[RPBE] delta′-NbN (P63/mmc): N(E) within ~0.2 eV of EF = 0.208 states/eV per atom, average band velocity magnitude at EF = 4.392 10⁵ m/s, relative energy vs. the wurtzite polymorph = -323.1 meV/atom
[revPBE] Cs2AgAlH6 (Fm-3m): N(E) within ~0.2 eV of EF = 0.021 states/eV per atom
[PBE+D3(BJ)] ZnIn2 (I4/mcm): N(E) within ~0.2 eV of EF = 0.393 states/eV per atom
[DFT-PBEsol] Mn3PtNi2Sb3 (P3m1), -3% biaxial strain in the (0001) plane, other dimensions held: N(E) within ~0.2 eV of EF = 0.234 states/eV per atom, DOS spin polarization near EF = 84.99 %, largest atomic spin magnetic moment = 3.532 μ_B, E_strained − E_unstrained = 29.82 meV/atom, avg. in-plane stress (+ = tension) = -9.860 GPa
[LAK] Si4GeC3 (P-43m) (remark: doubtful): N(E) within ~0.2 eV of EF = 0.083 states/eV per atom
[DFT-PBE] Eu2SeTe (R-3m), +1.6% biaxial strain in the (0001) plane (remark: doubtful): N(E) within ~0.2 eV of EF = 0.611 states/eV per atom, DOS spin polarization near EF = 86.99 %
[DFT-r2SCAN] LaPd2In (P6_3/mmc), pressurized to 4 GPa (remark: doubtful: the average over energy may be far from the value at the Fermi level itself, and can even change the other way): N(E) within ~0.2 eV of EF = 0.498 states/eV per atom
[GFN1-xTB (tight binding)] TaSi3C4 (P3m1): N(E) within ~0.2 eV of EF = 0.355 states/eV per atom
[WC] Ti4O5 (I4/m): N(E) within ~0.2 eV of EF = 0.444 states/eV per atom
[PW91] KMnP (P4/nmm), (001)-plane biaxial strain: +3% (remark: not the ground state): N(E) within ~0.2 eV of EF = 0.847 states/eV per atom, DOS spin polarization near EF = -53.75 %, largest atomic spin magnetic moment = 1.646 μ_B; vs observed: unstrained KMnP (P4/nmm): ordered moment 3.96 μB (powder, for Mn, 12 K, neutron diffraction)
[LAK] HfNb2TaC4 (R3m): N(E) within ~0.2 eV of EF = 0.279 states/eV per atom
[DFT-PBEsol] ordered Si0.5Ge0.25Sn0.25 (R3m), +0.5% strain applied along the [0001] axis: N(E) within ~0.2 eV of EF = 0.064 states/eV per atom
[PW91] LiIn3 (Pm-3m) (remark: doubtful): N(E) within ~0.2 eV of EF = 0.485 states/eV per atom, average band velocity magnitude at EF = 10.20 10⁵ m/s
[DFT-PBEsol] NbTi2Si2Ge (P2/m), (001)-plane biaxial strain: +4.5%: N(E) within ~0.2 eV of EF = 0.597 states/eV per atom, E_strained − E_unstrained = 41.08 meV/atom, avg. in-plane stress (+ = tension) = 9.339 GPa
[DFT-r2SCAN] La4InSnSi4 (P4/m), pressurized to 6 GPa: N(E) within ~0.2 eV of EF = 0.426 states/eV per atom
[WC] B2 TiNi (Pm-3m): N(E) within ~0.2 eV of EF = 1.346 states/eV per atom, average band velocity magnitude at EF = 3.509 10⁵ m/s